MACE-MPA-0 (machine-learned potential) run on InAlO3 [Pm-3m], pressure: 9 GPa finished: volume = 9.8 Å³ per atom
SevenNet-l3i5 (machine-learned potential) run on PbSnO2S [I4mm] finished: lowest optical phonon at the zone centre (negative if imaginary) = -129.6 cm⁻¹
SevenNet-l3i5 (machine-learned potential) run on ordered In0.5Al0.5N [P3m1] finished: volume = 13.3 Å³ per atom
GGA-PBE run on Ca3PbF8 [Cmmm], biaxial ε∥ = +1.5%, (001) plane finished: volume = 15.2 Å³ per atom
GGA-PBE run on Fe2CoPd [P4/mmm], -1.2% biaxial strain in the (001) plane finished: density of states within about 0.2 eV of the Fermi level = 0.773 states/eV per atom, mean Fermi velocity = 3.160 10⁵ m/s, spin polarisation near the Fermi level = -61.28 %, largest spin moment on one atom = 2.843 μB, energy relative to the unstrained cell = 2.228 meV/atom, mean in-plane stress, positive in tension = -1.996 GPa
rev-vdW-DF2 run on SnGeSe4 [P-3m1], +1.2% uniaxial strain along [0001] finished: density of states within about 0.2 eV of the Fermi level = 0.298 states/eV per atom, energy relative to the unstrained cell = 0.238 meV/atom, uniaxial stress, positive in tension = 0.218 GPa
AM05 run on SnGe [P3m1], +2.4% biaxial strain in the (0001) plane, other dimensions held finished: density of states within about 0.2 eV of the Fermi level = 0.085 states/eV per atom
GGA-PBEsol run on ordered Ge0.25Si0.75O2 [Pmmm], under biaxial strain of +2.4% in the (001) plane, other dimensions fixed finished: mean distance to the nearest neighbour = 1.820 Å, shortest distance from O to its first shell of neighbours = 1.792 Å, longest distance from O to its first shell of neighbours = 1.898 Å
LDA run on IrHf2NbO8 [Cmm2], uniaxial strain ∥ [100]: -2.4% finished: hole mass (harmonic mean over directions) = 1.339 m_e, energy relative to the unstrained cell = 9.973 meV/atom, uniaxial stress, positive in tension = -11.27 GPa
LDA run on RbMnTe2 [I-4m2], biaxial ε∥ = -1.5%, (001) plane finished: volume = 31.4 Å³ per atom
GGA-PBEsol run on Mg2AgCd [Fm-3m] finished: density of states within about 0.2 eV of the Fermi level = 0.271 states/eV per atom, mean Fermi velocity = 12.91 10⁵ m/s
r²SCAN run on fcc Ir [Fm-3m] finished: volume = 14.2 Å³ per atom [expt.: volume = 14.15 Å³/atom (diffraction)]